DFT results

DFT-r2SCAN run on GaAl5P3As3 (P3m1), +2% biaxial strain in the (0001) plane finished: lattice parameter a = 4.020 Å, lattice parameter c = 19.13 Å, ρ = 3.239 g/cm3, average distance from each atom to its closest neighbor = 2.412 Å, smallest first-neighbour distance of aluminum = 2.369 Å, first-shell Al bond distance (max.) = 2.461 Å
DFT-PBEsol run on In4GaSb3P2 (Imm2, No. 44) finished: lattice parameter a = 4.371 Å, unit-cell edge length b = 21.74 Å, lattice parameter c = 6.147 Å, ρ = 5.436 g/cm3, average distance from each atom to its closest neighbor = 2.563 Å
DFT-PBEsol run on indium bismuthide (Immm, No. 71), uniaxial strain ∥ [100]: +0.5% finished: lattice parameter a = 3.285 Å, unit-cell edge length b = 5.706 Å, lattice parameter c = 6.210 Å, ρ = 9.237 g/cm3, average distance from each atom to its closest neighbor = 3.105 Å, smallest first-neighbour distance of indium = 3.105 Å
PBE+U run on NaTiMn2F10 (Fdd2, No. 43) finished: lattice parameter a = 13.86 Å, unit-cell edge length b = 15.91 Å, lattice parameter c = 7.618 Å
DFT-PBEsol run on rutile SnO2 (P42/mnm) finished: lattice parameter a = 4.773 Å, lattice parameter c = 3.217 Å, ρ = 6.830 g/cm3, average distance from each atom to its closest neighbor = 2.067 Å, minimum pair distance r_min around Sn sites = 2.067 Å [experimental value: a = 4.72, c = 3.17 Å, density 7 g/cm³ (tetragonal)]
PBE+U run on Li4ScMn3O8 (C2/m, No. 12) finished: lattice parameter a = 10.23 Å, unit-cell edge length b = 6.162 Å, lattice parameter c = 6.113 Å, cell angle beta (conventional cell) = 126.3 °
DFT-PBE run on CaBiI (Fmmm) finished: lattice parameter a = 7.183 Å, unit-cell edge length b = 9.675 Å, lattice parameter c = 11.97 Å, ρ = 6.005 g/cm3, average distance from each atom to its closest neighbor = 3.152 Å, smallest first-neighbour distance of bismuth = 3.101 Å
PBE+D3(BJ) run on Mo2Se3Te (P3m1, No. 156), (0001) plane strained biaxially by -1% finished: lattice parameter a = 3.298 Å, lattice parameter c = 13.02 Å, ρ = 7.534 g/cm3, average distance from each atom to its closest neighbor = 2.556 Å, smallest first-neighbour distance of selenium = 2.521 Å, first-shell Se bond distance (max.) = 2.533 Å
DFT-PBE run on MnP-type zirconium monotelluride, uniaxial strain ∥ [100]: +0.5% finished: lattice parameter a = 7.446 Å, unit-cell edge length b = 3.777 Å, lattice parameter c = 6.989 Å, ρ = 7.393 g/cm3, average distance from each atom to its closest neighbor = 2.883 Å, smallest first-neighbour distance of zirconium = 2.883 Å [experimental value: ZrTe (Pnma): a = 7.391, b = 3.772, c = 6.943 Å (293 K, diffraction, on the paper's own axes)]
DFT-PBE run on TlTi5Se8 (C2/m, No. 12), at a pressure of 1 GPa finished: lattice parameter a = 18.78 Å, unit-cell edge length b = 3.555 Å, lattice parameter c = 9.169 Å, ρ = 6.022 g/cm3, average distance from each atom to its closest neighbor = 2.598 Å, smallest first-neighbour distance of thallium = 3.455 Å [experimental value: TlTi5Se8 (C2/m): a = 18.773, b = 3.583, c = 9.107 Å (diffraction, on the paper's own axes)]
DFT-PBEsol run on HfNiGe2Si2 (C2, No. 5), at a pressure of 5 GPa finished: lattice parameter a = 4.888 Å, unit-cell edge length b = 8.060 Å, lattice parameter c = 5.081 Å, ρ = 8.301 g/cm3, average distance from each atom to its closest neighbor = 2.615 Å, average of the 12 shortest interatomic distances from the Hf site = 2.788 Å
DFT-PBEsol run on Nb3RuN4 (P3m1, No. 156), (0001) plane strained biaxially by -0.75% finished: lattice parameter a = 3.082 Å, lattice parameter c = 10.13 Å, ρ = 8.683 g/cm3, average distance from each atom to its closest neighbor = 2.124 Å, smallest first-neighbour distance of niobium = 2.139 Å, first-shell Nb bond distance (max.) = 2.296 Å
rev-vdW-DF2 run on Ge2SbGaTe5 (P3m1, No. 156), (0001) plane strained biaxially by -1.5% finished: lattice parameter a = 4.133 Å, lattice parameter c = 16.99 Å, ρ = 6.440 g/cm3, average distance from each atom to its closest neighbor = 2.910 Å, smallest first-neighbour distance of tellurium = 2.765 Å, first-shell Te bond distance (max.) = 3.173 Å
DFT-PBEsol run on Mg2GeSiN4 (P21, No. 4), (010) plane strained biaxially by +1% finished: lattice parameter a = 5.444 Å, unit-cell edge length b = 5.040 Å, lattice parameter c = 6.616 Å, ρ = 3.757 g/cm3, average distance from each atom to its closest neighbor = 1.861 Å, smallest first-neighbour distance of silicon = 1.751 Å
DFT-PBEsol run on Ti4C3N (Pm-3m, No. 221) finished: lattice parameter a = 4.269 Å, ρ = 5.155 g/cm3, average distance from each atom to its closest neighbor = 2.134 Å
DFT-PBE run on Fe2Co2Ni (R3m, No. 160), (0001) plane strained biaxially by -4.5% finished: lattice parameter a = 2.396 Å, lattice parameter c = 31.70 Å, ρ = 9.110 g/cm3, average distance from each atom to its closest neighbor = 2.396 Å, smallest first-neighbour distance of iron = 2.396 Å, first-shell Fe bond distance (max.) = 2.591 Å
PBE+U run on CsFeAs3O9 (P-6c2, No. 188) finished: lattice parameter a = 7.297 Å, lattice parameter c = 10.40 Å
PBE+U run on Li4MnB2O6 (Pnnm, No. 58) finished: lattice parameter a = 7.959 Å, unit-cell edge length b = 9.327 Å, lattice parameter c = 3.359 Å
DFT-PBEsol run on cubic LaAlO3 (Pm-3m) finished: lattice parameter a = 3.772 Å, ρ = 6.620 g/cm3, average distance from each atom to its closest neighbor = 2.042 Å, smallest first-neighbour distance of oxygen = 1.886 Å, first-shell O bond distance (max.) = 1.886 Å [experimental value: a = 3.792 Å (cubic, cubic cell); LaAlO3 (perovskite, R-3c): density 6.532 g/cm³ (from unit-cell volume)]
DFT-PBE run on Ge2TeSe, sheet, -1% uniaxial strain along the shortest lattice vector finished: lattice parameter a = 4.065 Å, unit-cell edge length b = 4.409 Å, average distance from each atom to its closest neighbor = 2.624 Å, height difference Δz between the highest and lowest atoms = 2.822 Å, smallest first-neighbour distance of selenium = 2.530 Å, first-shell Se bond distance (max.) = 2.675 Å
DFT-PBEsol run on NaMgAs (P4/nmm, No. 129), (001) plane strained biaxially by -1.5% finished: lattice parameter a = 4.316 Å, lattice parameter c = 7.191 Å, ρ = 3.030 g/cm3, average distance from each atom to its closest neighbor = 2.776 Å, smallest first-neighbour distance of sodium = 2.978 Å, first-shell Na bond distance (max.) = 3.608 Å [experimental value: unstrained NaMgAs (P4/nmm): a = 4.417, c = 7.13 Å (diffraction)]
DFT-PBE run on YNiGa3Ge (I4mm) finished: lattice parameter a = 4.216 Å, lattice parameter c = 24.10 Å
DFT-PBE run on In8N7As (Cm), -1% biaxial strain in the (100) plane finished: lattice parameter a = 25.01 Å, unit-cell edge length b = 3.592 Å, lattice parameter c = 6.339 Å, ρ = 6.577 g/cm3, average distance from each atom to its closest neighbor = 2.206 Å, smallest first-neighbour distance of arsenic = 2.517 Å
DFT-PBEsol run on thallium gallium telluride (P4/mmm, No. 123) finished: lattice parameter a = 6.092 Å, lattice parameter c = 3.098 Å, ρ = 7.645 g/cm3, average distance from each atom to its closest neighbor = 3.098 Å
DFT-PBEsol run on FeCo3Si4 (R3, No. 146) finished: lattice parameter a = 6.222 Å, lattice parameter c = 7.600 Å, ρ = 6.745 g/cm3, average distance from each atom to its closest neighbor = 2.286 Å
DFT-PBE run on SiGeCO6 (P2) finished: lattice parameter a = 4.853 Å, unit-cell edge length b = 5.383 Å, lattice parameter c = 4.873 Å, ρ = 3.082 g/cm3, average distance from each atom to its closest neighbor = 1.504 Å, cell angle beta (conventional cell) = 118.0 °
DFT-PBEsol run on Li2TaNbO6 (Fm-3m, No. 225) finished: lattice parameter a = 7.856 Å, ρ = 5.257 g/cm3, average distance from each atom to its closest neighbor = 2.125 Å
DFT-PBE run on PrMnPb (Pnma, No. 62) finished: lattice parameter a = 7.802 Å, unit-cell edge length b = 4.812 Å, lattice parameter c = 8.221 Å
DFT-PBE run on Nb2RuIrO8 (Cmmm, No. 65), uniaxial strain ∥ [010]: -3% finished: lattice parameter a = 6.566 Å, unit-cell edge length b = 6.473 Å, lattice parameter c = 6.349 Å, ρ = 7.472 g/cm3, average distance from each atom to its closest neighbor = 1.999 Å, smallest first-neighbour distance of oxygen = 1.987 Å
PBE+U run on Fe2AlF9 (P-3m1, No. 164) finished: lattice parameter a = 5.387 Å, lattice parameter c = 6.610 Å
DFT-PBE run on SrScCu10 (P6/mmm, No. 191), at a pressure of 8 GPa finished: lattice parameter a = 4.944 Å, lattice parameter c = 8.039 Å, ρ = 7.495 g/cm3, average distance from each atom to its closest neighbor = 2.516 Å, smallest first-neighbour distance of copper = 2.437 Å, first-shell Cu bond distance (max.) = 2.493 Å
DFT-PBE run on yttrium oxyselenide (P-3m1, No. 164), uniaxial strain ∥ [0001]: -1% finished: lattice parameter a = 3.855 Å, lattice parameter c = 6.767 Å, ρ = 5.505 g/cm3, average distance from each atom to its closest neighbor = 2.410 Å, smallest first-neighbour distance of oxygen = 2.270 Å, first-shell O bond distance (max.) = 2.295 Å